Calculated properties

According to PET-OMat-S (machine-learned potential), orthorhombic WTaIr2Co4 in Amm2, orthorhombic has a heat of formation of -0.3 eV per atom. According to PET-MAD-S 1.6 (machine-learned potential), monoclinic Al3B5N4As4 in Cm, monoclinic has a lowest ω_opt(Γ) (< 0 if imaginary) of 37.32 cm⁻¹. At the DFT-PBE level, marcasite FeS2 (+1.6% axial strain along [001] at fixed cross-section) (remark: without LO-TO splitting) shows a highest optical phonon frequency at Γ of 456 cm⁻¹. In the lab, unstrained FeS2 (Pnnm) shows a highest zone-centre phonon of 455 cm⁻¹ (Raman scattering). At the SevenNet-l3i5 (machine-learned potential) level, tetragonal ordered K0.5Na0.5TaO3 in P4/mmm, tetragonal shows a bulk modulus B_0 of 189 GPa.